Computed values

When BaLa2ZnO5 (I4/mcm) is measured, a = 6.91, c = 11.598 Å (tetragonal, x-ray powder Rietveld refinement). r2SCAN meta-GGA predicts that BaLa2ZnO5 (barium lanthanum zinc oxide) (I4/mcm) has a unit-cell parameter a of 6.904 Å and a unit cell dimension c of 11.59 Å. HSE06 hybrid DFT predicts that Ag2SiTe3 (Cmc21) has a unit-cell parameter a of 13.23 Å, a unit-cell edge length b of 7.710 Å, a unit cell dimension c of 7.199 Å, a mass per unit volume of 5.669 g/cm3, an avg. NN distance r_NN of 2.592 Å and an average bond length from Si to its 4 closest atoms of 2.539 Å. r2SCAN+rVV10 gives Br substituting for Cl (site 1 of 3) in WCl4 (C2/m) (1 in 24) a unit-cell parameter a of 11.79 Å, a unit-cell edge length b of 6.450 Å, a unit cell dimension c of 8.111 Å, a ⟨d_NN⟩ (dopant site, 2-fold coordination) of 2.486 Å and a relative variation of the volume per atom of 0.968 %. r2SCAN meta-GGA predicts that Sn at a substitutional site (SnNi) in hcp nickel (P63/mmc) (sublattice concentration 1/36) has a unit-cell parameter a of 2.464 Å, a unit cell dimension c of 4.097 Å, a ⟨d_NN⟩ (dopant site, 12-fold coordination) of 2.546 Å and a relative variation of the volume per atom of 2.297 %. r2SCAN meta-GGA gives Pb substituting for Ge (next to 6 Pd and 3 Ti) in TiPdGe (P-62m) (11.1% Pb) a unit-cell parameter a of 6.653 Å, a unit cell dimension c of 3.758 Å, a ⟨d_NN⟩ (dopant site, 9-fold coordination) of 2.751 Å and a relative variation of the volume per atom of 2.957 %. r2SCAN meta-GGA gives Sc6O5 (scandium oxide) (C2/m) a unit-cell parameter a of 5.473 Å, a unit-cell edge length b of 9.443 Å, a unit cell dimension c of 5.462 Å, a mass per unit volume of 4.368 g/cm3, an avg. NN distance r_NN of 2.204 Å and a β (conventional cell) of 109.6 deg. In experiments on CoPt (P4/mmm), a = 2.691, c = 3.684 Å (diffraction). In experiments on CoPt (phase not stated), the density is 15.7 g/cm³ (X-ray density). GGA-PBEsol gives L10 CoPt a unit-cell parameter a of 2.656 Å, a unit cell dimension c of 3.661 Å, a mass per unit volume of 16.33 g/cm3, an avg. NN distance r_NN of 2.623 Å and an average bond length from Co to its 12 closest atoms of 2.634 Å. r2SCAN meta-GGA predicts that a Pb atom occupying an In lattice site (PbIn) (site 2 of 2) in In2GaP3 (indium gallium phosphide) (P21) (sublattice concentration 1/8) has a unit-cell parameter a of 4.070 Å, a unit-cell edge length b of 6.671 Å, a unit cell dimension c of 10.89 Å, a ⟨d_NN⟩ (dopant site, 4-fold coordination) of 2.685 Å and a relative variation of the volume per atom of 1.696 %. r2SCAN meta-GGA predicts that a Si atom occupying a Ge lattice site (SiGe) in ZrRh3Ge2 (zirconium rhodium germanide) (P63/mmc) (sublattice concentration 1/12) has a unit-cell parameter a of 4.243 Å, a unit cell dimension c of 11.72 Å, a ⟨d_NN⟩ (dopant site, 7-fold coordination) of 2.530 Å and a relative variation of the volume per atom of -0.371 %. r2SCAN meta-GGA gives intermetallic Ag3Cu (P4/mmm) a unit-cell parameter a of 2.859 Å, a unit cell dimension c of 7.755 Å, a mass per unit volume of 10.14 g/cm3, an avg. NN distance r_NN of 2.731 Å and a smallest interatomic separation of 2.688 Å. r2SCAN meta-GGA predicts that V substituting for Ni in LaNiO3 (R-3c) (1 in 8) has a unit-cell parameter a of 5.491 Å, a unit cell dimension c of 13.15 Å, a ⟨d_NN⟩ (dopant site, 6-fold coordination) of 1.871 Å and a relative variation of the volume per atom of 1.587 %. r2SCAN meta-GGA predicts that Sc3C2 (scandium carbide) (R-3c) has a unit-cell parameter a of 5.727 Å and a unit cell dimension c of 16.10 Å. r2SCAN meta-GGA gives a Sn atom occupying a Sb lattice site (SnSb) (site 2 of 4) in In3Al2PSb4 (R3m) (sublattice concentration 1/16) a unit-cell parameter a of 4.424 Å, a unit cell dimension c of 54.57 Å, a ⟨d_NN⟩ (dopant site, 4-fold coordination) of 2.775 Å and a relative variation of the volume per atom of -0.106 %. Experiment gives NaScS2 (R-3m) a = 3.751 Å (powder diffraction). r2SCAN meta-GGA gives NaScS2 (sodium scandium sulfide) (R-3m) a unit-cell parameter a of 3.760 Å and a unit cell dimension c of 19.69 Å. r2SCAN meta-GGA gives a Sr atom occupying a Mn lattice site (SrMn) in cubic perovskite caesium manganese chloride (sublattice concentration 1/8) a unit-cell parameter a of 5.173 Å, a ⟨d_NN⟩ (dopant site, 6-fold coordination) of 2.775 Å and a relative variation of the volume per atom of 4.595 %. r2SCAN meta-GGA gives Cu substituting for Mn (next to 10 Ir and 2 Mn) in Mn3Ir5 (Cmmm) (1 in 12) a unit-cell parameter a of 7.345 Å, a unit-cell edge length b of 7.774 Å, a unit cell dimension c of 3.879 Å, a ⟨d_NN⟩ (dopant site, 12-fold coordination) of 2.692 Å and a relative variation of the volume per atom of -0.357 %. r2SCAN meta-GGA predicts that Hf substituting for Cd in stannite Cu2CdSiTe4 (I-42m) (1 in 4) has a unit-cell parameter a of 6.163 Å, a unit cell dimension c of 11.88 Å, a ⟨d_NN⟩ (dopant site, 4-fold coordination) of 2.749 Å and a relative variation of the volume per atom of 0.709 %. r2SCAN meta-GGA predicts that a Ge atom occupying an As lattice site (GeAs) (site 6 of 6) in AlBAs2 (P1) (sublattice concentration 1/24) has a unit-cell parameter a of 3.640 Å, a unit-cell edge length b of 6.571 Å, a unit cell dimension c of 9.697 Å, a ⟨d_NN⟩ (dopant site, 4-fold coordination) of 2.297 Å and a relative variation of the volume per atom of -0.168 %. r2SCAN+D3(BJ) gives HfZr2Se2Te4 (P1) a unit-cell parameter a of 3.915 Å, a unit-cell edge length b of 6.615 Å and a unit cell dimension c of 10.35 Å. r2SCAN meta-GGA predicts that a Sb atom occupying a Te lattice site (SbTe) in a sheet of Pt3TeSe5 (sublattice concentration 1/4) has a unit-cell parameter a of 6.481 Å, a separation of the outermost nuclei along the surface normal of 2.841 Å, a ⟨d_NN⟩ (dopant site, 3-fold coordination) of 2.646 Å and a per-atom area change ΔA/A_0 of -0.355 %. GGA-PBEsol predicts that Al at a substitutional site (AlFe) in hcp elemental iron (sublattice concentration 1/36) (remark: doubtful) has a unit-cell parameter a of 2.437 Å, a unit cell dimension c of 3.882 Å, a ⟨d_NN⟩ (dopant site, 12-fold coordination) of 2.469 Å and a relative variation of the volume per atom of 1.747 %. Experimentally, Ge2N2O (Cmc21) has a = 9.312, b = 5.755, c = 5.105 Å (time-of-flight neutron diffraction, on the paper's own axes). HSE06 hybrid DFT predicts that Ge2N2O (Cmc21) has a unit-cell parameter a of 9.351 Å, a unit-cell edge length b of 5.786 Å, a unit cell dimension c of 5.128 Å, a mass per unit volume of 4.532 g/cm3, an avg. NN distance r_NN of 1.778 Å and an average bond length from O to its 2 closest atoms of 1.751 Å. r2SCAN meta-GGA gives Sn substituting for Ir in TiIrSi (Pnma) (1 in 8) a unit-cell parameter a of 6.315 Å, a unit-cell edge length b of 3.837 Å, a unit cell dimension c of 7.308 Å, a ⟨d_NN⟩ (dopant site, 4-fold coordination) of 2.598 Å and a relative variation of the volume per atom of 2.078 %. r2SCAN meta-GGA gives a Ca atom occupying a Lu lattice site (CaLu) in fergusonite lutetium orthoniobate (sublattice concentration 1/4) a unit-cell parameter a of 7.114 Å, a unit-cell edge length b of 10.88 Å, a unit cell dimension c of 5.086 Å, a ⟨d_NN⟩ (dopant site, 8-fold coordination) of 2.405 Å and a relative variation of the volume per atom of 1.572 %.